compound  symmetry  case  lab value  method  remark  volume [Å³/atom]
Nb-Ru-Bi compound NbRuBi  F-43m, no. 216  -  -  r2SCAN  -  20.6
Zr3N2  R-3m  +2.4% uniaxial strain along [1-100]  -  HSEsol  -  14.3
Ti4Pt4In2BiSb  I-4, no. 82  -  -  HSE06  -  19.9
copper mercury gallium selenide (CuHg2GaSe4)  I-4, no. 82  -  -  PBEsol  -  24.9
tin zinc sulfide (SnZnS2)  R3m, no. 160  under biaxial strain of +0.75% in the (0001) plane  -  r²SCAN+rVV10  -  24.5
SnSi3  P3m1  -1% uniaxial strain along [0001]  -  PET-OMat-S (machine-learned potential)  -  23.8
Ca2CN2I2  C2/m  -  -  r2SCAN  -  26.5
V-Ru-Pt-Au compound VRuPtAu  Pmmm, no. 47  -  -  r²SCAN+D3(BJ)-ATM  doubtful  14.8
Nb-Hf compound Nb5Hf  C2/m, no. 12  -1.5% axial strain in the [100] direction  -  HSE06  -  18.5
titanium aluminide (TiAl)  Pmma, no. 51  -  -  PET-OMAD-S (machine-learned potential)  -  15.7
ordered PbSnSeTe0.5S0.5  Cm, no. 8  -1.6% axial strain in the [010] direction  -  r2SCAN  doubtful: the cells may differ in a second way, such as a distortion that only some of them made, so their differences needn't come from the stated change  29.1
calcium magnesium arsenide (CaMg5As4)  P-3m1, no. 164  under biaxial strain of -4.5% in the (10-10) plane  -  r²SCAN+rVV10  -  20.8
fluorite-type PtSn2  Fm-3m  +1% biaxial strain in the (111) plane  unstrained PtSn2 (Fm-3m): volume = 22.19 Å³/atom (diffraction)  r2SCAN  -  22.9
niobium selenide (Nb2Se3)  P21/m, no. 11  -  volume = 20.02 Å³/atom (diffraction)  PET-OMAD-S (machine-learned potential)  -  19.6
sodium indium gallium oxide (Na3In2GaO6)  P-31m, no. 162  -  -  r2SCAN  -  11.9
Au-Cd compound Au3Cd2  I4/mmm, no. 139  -  -  PET-OMAD-S (machine-learned potential)  doubtful: it relaxed to a cell whose proportions differ from the given one's by over 8%  17.9